DFT results

| Formula | Space group | Theory | K_0 [GPa] | expt. |
|---|---|---|---|---|
| Nb1 Pd1 Ti2 | Fm-3m, no. 225 | DFT-HSE06 | 161 | - |
| Ag1 Y1 Zn4 | P6/mmm, no. 191 | DFT-PBEsol | 89 | - |
| Ni2 Sn1 | Fd-3m, no. 227 | BEEF-vdW | 120 | - |
| Al6 As1 P3 Sb2 | P1, no. 1 | DFT-PBEsol | 71 | - |
| K2 O3 Te1 | Cc, no. 9 | DFT-r2SCAN | 26 | - |
| rocksalt RbH | Fm-3m, no. 225 | PET-OMAD-S (machine-learned potential) | 15 | bulk modulus 10 GPa (powder, high-pressure X-ray diffraction) |
| Al1 Cu1 La1 Si2 | I-4m2, no. 119 | MACE-MPA-0 (machine-learned potential) | 91 | - |
| Ga5 Sb3 Te3 | Pmm2, no. 25 | DFT-PBEsol | 36 | - |
| SnHgS2 | C2 | DFT-PBEsol | 37 | - |
| SrAg3AlGa | P63/mmc | MACE-MPA-0 (machine-learned potential) | 53 | - |
| B1 Pb1 Ti3 | Pm-3m, no. 221 | DFT-PBEsol | 133 | - |
| Au1 Ti1 Zn2 | Fm-3m, no. 225 | DFT-HSE06 | 129 | - |
| As1 Hg1 I3 Zn2 | Pm, no. 6 | PET-OMAD-S (machine-learned potential) | 18 | - |
| Ag1 F2 Na1 | P63/mmc, no. 194 | DFT-PBEsol | 62 | - |
| CsGeSbBr6 | P312 | PET-OMAD-S (machine-learned potential) | 12 | - |
| O6 Se1 Sr2 Zn1 | Fm-3m, no. 225 | DFT-PBEsol | 144 | - |